Computed values

r2SCAN run on K2Ti2O5 (C2/m) finished: cell volume per atom = 15.6 Å³ per atom
r2SCAN+U run on Nb2VO3 (P4/mmm) finished: cell volume per atom = 12.0 Å³ per atom
r2SCAN run on InZr2TaO8 (P-1) finished: cell volume per atom = 11.1 Å³ per atom
r2SCAN run on BaNb3S6 (P-62m) finished: cell volume per atom = 23.5 Å³ per atom
r2SCAN+rVV10 run on Tl2Pd3PtTe6 (P-3m1) finished: cell volume per atom = 26.3 Å³ per atom
r2SCAN run on Cs3Ag (Cmcm) finished: cell volume per atom = 85.0 Å³ per atom
r2SCAN+rVV10 run on PdS (P4_2/mmc) finished: cell volume per atom = 18.6 Å³ per atom; vs experiment: PdS (P42/m): volume 17.08 Å³/atom (diffraction)
rev-vdW-DF2 run on TlBaPbBiAsF5 (R3m) finished: cell volume per atom = 22.7 Å³ per atom
HSE06 run on CsKHg2Cd4Te7 (Cmm2) finished: cell volume per atom = 37.4 Å³ per atom
HSE06 run on BeWO4 (F-43m) finished: cell volume per atom = 19.7 Å³ per atom
r2SCAN run on GeSeS (C2) finished: cell volume per atom = 38.1 Å³ per atom
r2SCAN run on Zr5Mo (C2/m) finished: cell volume per atom = 21.7 Å³ per atom
r2SCAN+D4 run on HfSiTe (P4/nmm) finished: cell volume per atom = 22.4 Å³ per atom; vs experiment: volume 21.84 Å³/atom (diffraction)
r2SCAN+U run on Tl2HfMo3O12 (R32) finished: cell volume per atom = 15.8 Å³ per atom
PBEsol run on Sc2Pd4SnGe (P4/mmm) finished: cell volume per atom = 16.4 Å³ per atom
r2SCAN+rVV10 run on LuSi3O (P-3m1) finished: cell volume per atom = 17.6 Å³ per atom
HSE06 run on AgCuB2S4 (I-4) finished: cell volume per atom = 15.2 Å³ per atom
r2SCAN+rVV10 run on Ag4HfTiSe6 (P3) finished: cell volume per atom = 23.1 Å³ per atom
r2SCAN run on aragonite-type NdBO3 finished: cell volume per atom = 11.7 Å³ per atom; vs experiment: volume 11.73 Å³/atom (diffraction)
r2SCAN run on La2Sc2O5 (Imma) finished: cell volume per atom = 14.6 Å³ per atom
r2SCAN run on Al3CrS6 (R3) finished: cell volume per atom = 17.7 Å³ per atom
PBEsol run on Tb3Al (Pm-3m) finished: cell volume per atom = 25.9 Å³ per atom
r2SCAN run on IrPtGa3 (Pnc2) finished: cell volume per atom = 15.7 Å³ per atom
r2SCANh run on Cs2Hf2Ge3Ta2O16 (Cmm2) finished: cell volume per atom = 22.1 Å³ per atom
r2SCAN+rVV10 run on Tl2ReTcS4 (P1) finished: cell volume per atom = 22.8 Å³ per atom
r2SCAN+rVV10 run on Sb2O3F3 (R32) finished: cell volume per atom = 14.0 Å³ per atom
r2SCAN run on fluorite-type CuAl2 (Fm-3m) finished: cell volume per atom = 15.7 Å³ per atom; vs experiment: CuAl2 (I4/mcm): volume 14.96 Å³/atom (diffraction)
r2SCAN run on CaGeSi4 (P-3m1) finished: cell volume per atom = 21.3 Å³ per atom
r2SCAN run on KY2AgO4 (P-3m1) finished: cell volume per atom = 16.2 Å³ per atom
r2SCAN+rVV10 run on wurtzite GaSb (P6_3mc) finished: cell volume per atom = 28.4 Å³ per atom
r2SCAN run on AlB2-type YB2 finished: cell volume per atom = 12.2 Å³ per atom; vs experiment: volume 11.98 Å³/atom (diffraction)
rev-vdW-DF2 run on NbSe5 (Cmcm) finished: cell volume per atom = 24.8 Å³ per atom